First-principles data

We ran MACE-MPA-0 (machine-learned potential) on VZn intermetallic (P4/nmm) (remark: without LO-TO splitting) and found that its highest phonon wavenumber at q = 0 (without LO–TO splitting) is 182 1/cm.

When W2IrPtNi2 (P4mm) is calculated with PET-OMat-S (machine-learned potential), the mean atomic volume is 14.0 Å^3/atom.

We ran GGA-PBEsol on Ta3Ru4Ti intermetallic (I4/mmm) and found that its ΔEf is -0.41 eV atom⁻¹.

When Sr4Zr3O10 (I4/mmm) (+2% uniaxial strain along [110], other dimensions held) is calculated with r²SCAN, the E_strain is 4.260 meV atom⁻¹ and the uniaxial stress σ (positive in tension) is 4.850 GPa.

When Sb2AsS2 (C2/m) (under biaxial strain of +2.25% in the (001) plane) is calculated with LDA (remark: doubtful: the gap is so narrow that the bands may be crossed or inverted), the calculated band gap is 0.02 eV.

When TaCoNiGa intermetallic (P-42m) is calculated with HSE12s, the calculated band gap is 0.00 eV.

We ran PET-OMat-S (machine-learned potential) on CuInSeS (C2) (P1 ordering, 50% unlike pairs) and found that its ΔEf is -0.41 eV atom⁻¹.

When Zr2CuAsP (P3m1) is calculated with HSE06 (remark: doubtful: the run may have ended in a false, metastable or unconverged electronic or spin state), the mean atomic volume is 17.1 Å^3/atom.

When BaCaTi2O6 (Pmm2) is calculated with GGA-PBEsol, the lowest zone-center optical phonon frequency (negative if imaginary) is -65.25 1/cm.

When rock-salt scandium bismuthide is calculated with r²SCAN, the mean atomic volume is 27.2 Å^3/atom.

We ran PET-MAD-S 1.6 (machine-learned potential) on BaLi4Sb2 (barium lithium antimonide) (R-3m) and found that its ΔEf is -0.93 eV atom⁻¹.

We ran GGA-PBEsol on Pt4Ni2Pd3 intermetallic (Immm) and found that its net spin moment is 0.36 μB/atom.

When Ca2RuAuO6 (calcium ruthenium gold oxide) (R3) is calculated with r²SCAN, the net spin moment is 0.10 μB/atom.

We ran r²SCAN on Cu2ZnGeTe4 (Aem2) and found that its lattice constant a is 8.520 angstrom, its lattice parameter b is 8.617 angstrom, its c is 11.96 angstrom, its mass per unit volume is 5.869 g/cc and its average nearest-neighbour interatomic distance is 2.566 angstrom. When Cu2ZnGeTe4 (stannite, I-42m) is measured, the density is 6.067 g/cm³ (300 K, X-ray).

When Ga2Al4As5P (P3m1) is calculated with PET-OMat-S (machine-learned potential), the lowest zone-center optical phonon frequency (negative if imaginary) is 40.59 1/cm.

When cubic perovskite silver tantalate is calculated with PET-OMat-S (machine-learned potential), the mean atomic volume is 12.8 Å^3/atom. As measured, AgTaO3 (R3c) has a volume of 12.10 Å³/atom (diffraction).